DFT results

rhombohedral CaVO2 (R-3m, No. 166)
functional: HSE
calculated band gap E_g: 3.34 eV

hexagonal manganese monogermanide (MnGe) (P6/mmm, No. 191)
functional: r²SCAN
magnetic moment: 1.10 μB/atom
expt.: MnGe (B20, P213): saturation moment per atom = 0.95 μB (in a saturating field, 5 K, approximate; field-induced technical saturation above about 13 T, helimagnet, magnetization curves)

trigonal SrMn2F6 (P-31m, No. 162)
functional: r2SCAN+U
density: 3.76 g/cm³
formation energy with respect to competing phases: 37 meV/atom

BiZrO4 (P2/c), (111) surface
functional: r²SCAN
E_vac − E_VBM: 6.05 eV

Zr6Tl2O (Fm-3m)
functional: r²SCAN
magnetic moment: 0.00 μB/atom

cubic OsPdSb6 (Pn-3, No. 201)
functional: r²SCAN
magnetic moment: 0.00 μB/atom

MgCdZnMnTi4O12 (P1)
functional: r2SCAN+U
E_f: -2.82 eV/atom

tetragonal Fe3Ir4 (I4/mmm, No. 139), single tellurium impurity atom
functional: r²SCAN
enthalpy of solution of Te: 1.18 eV
solution enthalpy ΔH_sol of Te at the solid solubility limit: 1.68 eV
change in crystal volume on incorporating a single tellurium impurity: 7.7 Å^3

BaBiSb (P21/m)
functional: r2SCAN+rVV10
density: 7.14 g/cm³
formation energy with respect to competing phases: -5 meV/atom
cohesive energy: 3.39 eV/atom
D(E_F): 0.12 per eV per atom

monoclinic Tl2ZrS3 (P21/m, No. 11), (10-1)-oriented surface
functional: r2SCAN+rVV10
surface formation energy: 0.27 J/m2

cubic ScNbRu2 (Fm-3m, No. 225)
functional: r2SCAN+rVV10
density: 8.95 g/cm³
formation energy with respect to competing phases: -47 meV/atom
cohesive energy: 6.68 eV/atom
D(E_F): 0.13 per eV per atom

UHfTa2C4 (R3m)
functional: r²SCAN
shear modulus: 174 GPa
Young's modulus E: 423 GPa

K2WSe4 (Pnma)
functional: r2SCAN+rVV10
average volume per atom: 30.8 Å³/atom

tetragonal thorium dicarbide (ThC2) (I4/mmm, No. 139), (310)-oriented surface
functional: r2SCAN+rVV10
work function Φ: 2.36 eV
expt.: ThC2 (C2/c): work function = 3.5 eV (Richardson constant about 550 A/cm2K2)

tetragonal Cs2CaBr4 (I4/mmm, No. 139)
functional: HSE
calculated band gap E_g: 5.51 eV

orthorhombic Zn3TeSe2 (Imm2, No. 44)
functional: HSE
calculated band gap E_g: 2.12 eV

orthorhombic BaTb2NiO5 (Immm, No. 71)
functional: r2SCAN+U
remark: 4f levels left out
calculated band gap E_g: 2.68 eV

monoclinic Zr3TiGe4O12 (Pm, No. 6)
functional: r²SCAN
E_f: -2.55 eV/atom

monoclinic Zr2CoP (P21/m, No. 11), (10-1)-oriented surface
functional: r2SCAN+rVV10
surface formation energy: 1.80 J/m2

GeC6As2H18Cl4 (P21/c)
functional: r2SCAN+rVV10
incompressibility: 12 GPa

hexagonal ordered Zr0.25Ti0.75 (P63/mmc, No. 194), (0001)-oriented surface
functional: GGA-PBEsol
work function Φ: 4.37 eV

tetragonal CuCdAlTe3 (I-42d, No. 122), (105)-oriented surface
functional: r²SCAN
surface formation energy: 0.38 J/m2

trigonal barium nickel tantalate (Ba3NiTa2O9) (P-3m1, No. 164)
functional: r²SCAN
E_f: -3.05 eV/atom

GdSeI (Pmmn)
functional: an estimate of Ce³⁺'s light (PBEsol ΔSCF and a learned potential's force constants, scaled to measurement)
estimated E_em (Ce³⁺, 5d→4f): 2.80 eV

Cu7Ge (Fm-3m)
functional: DFT-LDA
density: 9.50 g/cm³
formation energy with respect to competing phases: 3 meV/atom
D(E_F): 0.25 per eV per atom

trigonal Fe8PtGa7Te8O48 (P312, No. 149)
functional: HSE
average volume per atom: 10.6 Å³/atom

Ba2La2Se5 (Cmcm)
functional: r2SCAN+rVV10
average volume per atom: 33.5 Å³/atom

tetragonal Sc4CoZn3 (P4/mmm, No. 123)
functional: revTPSS
average volume per atom: 17.3 Å³/atom

tetragonal Sc3UN4 (I4/mmm, No. 139)
functional: r²SCAN
magnetic moment: 0.00 μB/atom

Ag2CuPTe4 (I-4), interstitial Na
functional: r2SCAN+rVV10, against HSE06's band edges
E_A − E_V: 0.47 eV

monoclinic MnCoSi2 (P21, No. 4)
functional: r²SCAN
shear modulus: 114 GPa
Young's modulus E: 288 GPa

monoclinic TeSO4 (Cc, No. 9), (010)-oriented surface
functional: r²SCAN
electron affinity at the semilocal level: 3.86 eV
semilocal IP: 7.31 eV